MVS predicts that C6H4S4 [#2] (remark: doubtful) has a mh* (harmonic average over directions) of 3.095 m_e.

r2SCAN meta-GGA gives ordered AlP0.2Sb0.8 [#160] (under biaxial strain of +1% in the (0001) plane) a mh* (harmonic average over directions) of 0.224 m_e, an energy difference ΔE with respect to the unstrained lattice of 2.214 meV per atom and a mean in-plane stress σ∥ (positive = tensile) of 1.266 GPa.

DFT-LDA predicts that Sr2AgAuO4 [#12] has a mh* (harmonic average over directions) of 0.711 m_e.

r2SCAN+rVV10 predicts that CaSnCl4 [#12] (with the lattice vectors of CaSnBr4) has a mh* (harmonic average over directions) of 1.511 m_e.

SOGGA11 gives LiICl2 [#194] a mh* (harmonic average over directions) of 2.260 m_e.

DFT-LDA gives InGaSSe [Pmn21] (+1% biaxial strain in the (001) plane) (remark: doubtful: it relaxed to a cell whose proportions differ from the given one's by over 8%) a mh* (harmonic average over directions) of 0.436 m_e, an energy difference ΔE with respect to the unstrained lattice of 0.987 meV per atom and a mean in-plane stress σ∥ (positive = tensile) of 0.704 GPa.

GGA-PBEsol predicts that Sc2Al3BN6 [#146] has a mh* (harmonic average over directions) of 3.088 m_e.

r2SCAN meta-GGA predicts that Cd2Sn3ZnO6 [#99] has a mh* (harmonic average over directions) of 0.583 m_e.

GGA-PBEsol predicts that Ruddlesden–Popper Sr3Ti2O7 [I4/mmm] (-4.5% biaxial strain in the (110) plane, other dimensions held) has a mh* (harmonic average over directions) of 1.316 m_e, an energy difference ΔE with respect to the unstrained lattice of 69.39 meV per atom and a mean in-plane stress σ∥ (positive = tensile) of -21.25 GPa.

r2SCAN+D3(BJ) predicts that C5H5BrClN [#29] (pressure: 0.5 GPa) (remark: doubtful) has a mh* (harmonic average over directions) of 3.982 m_e.

r2SCAN+D3(BJ) gives C6H4Br2O2Se [Pc] (at 0.5 GPa) (remark: doubtful: two programs disagree under rVV10) a mh* (harmonic average over directions) of 4.575 m_e.

rev-vdW-DF2 predicts that Al2SeSCl2 [#6] (+1.2% [010] uniaxial strain) (remark: doubtful) has a mh* (harmonic average over directions) of 1.390 m_e.

GGA-PBEsol predicts that ordered Cs0.5Rb1.5S [#115] has a mh* (harmonic average over directions) of 2.097 m_e, a Voigt–Reuss–Hill shear modulus of 7.27 GPa, a polycrystalline Young's modulus (Hill) of 19.10 GPa, an elastic tensor component C11 of 26.46 GPa and an elastic tensor component C12 of 14.38 GPa.

r2SCAN meta-GGA predicts that Be2Zn3S5 [#160] (pressure: 10 GPa) has a mh* (harmonic average over directions) of 0.530 m_e.

SOGGA predicts that CsAlSe2 [C2/c] (on the lattice of CsGaSe2) has a mh* (harmonic average over directions) of 1.304 m_e.

r2SCAN+D3(BJ) gives C10H5Cl2NO2 [P-1] (at 3 GPa) (remark: doubtful: two programs disagree under rVV10) a mh* (harmonic average over directions) of 4.265 m_e.

GGA-PBEsol gives KO [#64] (+1.5% [100] uniaxial strain) a mh* (harmonic average over directions) of 3.792 m_e, an energy difference ΔE with respect to the unstrained lattice of 0.631 meV per atom and a σ_uniaxial (tensile > 0) of 0.830 GPa.

r2SCAN meta-GGA predicts that PbZrN2 [R-3m] has a mh* (harmonic average over directions) of 0.334 m_e.

r2SCAN+rVV10 gives MgHgZn2S3Se [#8] a mh* (harmonic average over directions) of 0.387 m_e.

r2SCAN meta-GGA predicts that orthorhombic tridymite (SiO2) [#20] (+1.8% [001]/[100] shear strain) (remark: doubtful) has a mh* (harmonic average over directions) of 2.728 m_e.

GGA-PBEsol gives In3Ga4P6As [#160] a mh* (harmonic average over directions) of 0.163 m_e.

GGA-PBEsol predicts that CoRh3Sb4S4 [R3] (on the lattice of CoRh3As4S4) has a mh* (harmonic average over directions) of 0.362 m_e.

DFT-LDA gives Pb3HgSSe3 [#8] a mh* (harmonic average over directions) of 0.311 m_e, a Voigt–Reuss–Hill shear modulus of 16.93 GPa, a polycrystalline Young's modulus (Hill) of 43.02 GPa, a ν (Hill average) of 0.271 and a longitudinal sound velocity vl (polycrystalline) of 2.498 km s⁻¹.

r2SCAN meta-GGA predicts that TlPbGeO3F [P-6m2] has a mh* (harmonic average over directions) of 1.206 m_e.

vdW-DF-cx gives SrMoS4 [#141] (+4.5% biaxial (001) strain at constant perpendicular cell length) a mh* (harmonic average over directions) of 2.232 m_e.

GGA-PBEsol predicts that Ni2SiO4 [#227] (pressure: 20 GPa) has a mh* (harmonic average over directions) of 1.436 m_e and a highest spin magnetic moment among all atomic sites of 1.539 μB. In experiments on Ni2SiO4 (Pnma) at ambient pressure, the ordered moment is 2.08 μB (for Ni, 2 K, neutron powder diffraction).

r2SCAN meta-GGA gives Pb2ZrO4 [#139] (remark: doubtful) a mh* (harmonic average over directions) of 0.557 m_e.

r2SCAN meta-GGA predicts that B2PAs [#122] (+0.8% [001] uniaxial strain) has a mh* (harmonic average over directions) of 0.254 m_e, an energy difference ΔE with respect to the unstrained lattice of 0.718 meV per atom and a σ_uniaxial (tensile > 0) of 2.399 GPa.

GGA-PBEsol predicts that Cs2AuH5 [#107] (under biaxial strain of -1% in the (001) plane) has a mh* (harmonic average over directions) of 1.194 m_e, an energy difference ΔE with respect to the unstrained lattice of 0.337 meV per atom and a mean in-plane stress σ∥ (positive = tensile) of -0.175 GPa.

rev-vdW-DF2 gives ScSb3Se4Te2 [#8] (remark: doubtful) a mh* (harmonic average over directions) of 0.342 m_e.

r2SCAN meta-GGA gives In4GaP2As3 [#8] a mh* (harmonic average over directions) of 0.092 m_e.

r2SCAN meta-GGA gives LaLuO3 [#13] (remark: doubtful) a mh* (harmonic average over directions) of 2.180 m_e.